How well do first-principles methods describe Re3As7 (Im-3m)?

### Lattice constant a
| source | value | notes |
|---|---|---|
| experiment | 8.716 Å | diffraction |
| experiment | 8.714 Å | diffraction |
| r²SCAN | 8.797 Å | calculated |

### Formation energy
| source | value | notes |
|---|---|---|
| experiment | -22.8 kcal/mol, or -0.0989 eV/atom | formation enthalpy, 298 K |
| experiment | -95.395 kJ/mol, or -0.09887 eV/atom | formation enthalpy, single crystal, 298.15 K |
| r2SCAN+rVV10 | -0.106 eV/atom | calculated |
| GGA-PBEsol | -0.119 eV/atom | calculated |
| r²SCAN | -0.076 eV/atom | calculated |
| GGA-PBE | -0.064 eV/atom | calculated |

### Volume
| source | value | notes |
|---|---|---|
| experiment | 16.55 Å³/atom | diffraction |
| experiment | 16.54 Å³/atom | diffraction |
| GGA-PBE | 17.33 Å³/atom | calculated |
| r²SCAN | 17 Å³/atom | calculated |
| r2SCAN+rVV10 | 16.84 Å³/atom | calculated |
| GGA-PBEsol | 16.74 Å³/atom | calculated |